Calculated properties

Q: What does BLYP give for ordered NbW0.5Mo0.5 (space group Fm-3m, #225)?
A: The bulk modulus is 210 GPa.

Task: estimate the PET-OMat-S (machine-learned potential) result for MoTa3Co7Cu (space group P3m1, #156) (remark: without LO-TO splitting).
Answer: highest zone-center phonon 364 cm⁻¹

Task: estimate the r²SCAN result for monoclinic BaBiO3 (space group C2/m, #12) (+3% (001) biaxial strain, out-of-plane dimension fixed).
Answer: mean distance to the nearest neighbour 2.299 Å, shortest distance from Ba to its first shell of neighbours 2.739 Å and longest distance from Ba to its first shell of neighbours 2.902 Å

Task: estimate the OFR2 result for MgCu2SiSe4 (space group I-42m, #121).
Answer: volume 22 Å³ per atom
Experiment gives MgCu2SiSe4 (Pmn21) a volume of 21.98 Å³/atom (293 K, diffraction).

Task: estimate the optB88-vdW result for HfGaS2 (space group R-3m, #166).
Answer: elastic constant C44 0.29 GPa

Task: estimate the r2SCAN+D3(BJ) result for C8H21NO4Se (space group P-1) (on the lattice of C8H21NO4S).
Answer: theoretical smallest direct gap 4.614 eV

Q: What does EAM (force field) give for Mo4Cu3 (space group Fmmm) (remark: doubtful: it relaxed to a cell whose proportions differ from the given one's by over 8%)?
A: The shear modulus (Hill average) is 74.33 GPa, the Young's modulus (Hill average) is 191.5 GPa, the Poisson's ratio (Hill average) is 0.288, the longitudinal speed of sound in a polycrystal is 5.212 km/s, the transverse speed of sound in a polycrystal is 2.843 km/s and the elastic Debye temperature is 384.4 K.

Q: What does AM05 give for CaAgTeF (space group P4/nmm, #129) (+1% [001] uniaxial strain)?
A: The theoretical smallest direct gap is 1.224 eV.

Q: What does HSE06 give for Ca2C (space group Fm-3m, #225)?
A: The theoretical band gap is 0.8 eV.

Q: What does PBEsol give for Ca2CrVO6 (space group C2/m)?
A: The formation energy is -2.7 eV per atom.

Task: estimate the PET-OMat-S (machine-learned potential) result for CaZrN2 (space group P4/nmm, #129).
Answer: volume 16 Å³ per atom

Q: What does HSE12s give for PuIr3B2 (space group P6/mmm) (+2.4% biaxial strain in the (0001) plane)?
A: The theoretical band gap is 0.0 eV.

Task: estimate the rev-vdW-DF2 result for TiPt2S6 (space group R-3, #148).
Answer: hole mass (harmonic mean over directions) 0.902 m_e

Task: estimate the r2SCAN-L result for Ti2Mo3 (space group R-3m, #166) (in the V2Mo3 lattice).
Answer: density of states within about 0.2 eV of the Fermi level 0.881 states/eV per atom

Task: estimate the MACE-MPA-0 (machine-learned potential) result for FeNi3B4 (space group Pmm2, #25).
Answer: volume 8 Å³ per atom

Q: What does LDA give for Fe2S3 (space group R-3c) (remark: doubtful: it includes the strain energy of another functional's geometry)?
A: The formation energy is -0.7 eV per atom.

Task: estimate the rVV10 result for C9H9NO2 (space group P-1, #2) (+2.4% isotropic strain within the (001) plane).
Answer: volume 9 Å³ per atom
As measured, unstrained C9H9NO2 (P-1) has a volume of 9.20 Å³/atom (150 K, diffraction).

Task: estimate the r2SCAN+D3(BJ) result for C2H4N2Te2 (space group P2_1/c, #14) (remark: doubtful).
Answer: hole mass (harmonic mean over directions) 1.049 m_e

Q: What does SCAN give for TaAg (space group P4/mmm, #123) (remark: doubtful: it includes the strain energy of another functional's geometry)?
A: The formation energy is 0.4 eV per atom.

Q: What does HISS give for Ti4MoGeSi2 (space group Imm2) (-1.2% biaxial strain in the (001) plane)?
A: The volume is 15 Å³ per atom.

Q: What does PET-OMat-S (machine-learned potential) give for Sr3Mg4La (space group P4/mmm) (remark: without LO-TO splitting)?
A: The highest zone-center phonon is 173 cm⁻¹.

Q: What does PBEsol give for NaLiZrF6 (space group P312, #149)?
A: The volume is 12 Å³ per atom.

Task: estimate the r2SCAN+D3(BJ)-ATM result for C24H16S2 (space group P2_1/c, #14) (under 1 GPa pressure).
Answer: electron effective mass 1.93 electron masses

Q: What does LDA give for MnS2 (space group P-3m1, #164)?
A: The volume is 15 Å³ per atom.
In the lab, MnS2 (Pa-3) shows a volume of 18.76 Å³/atom (diffraction).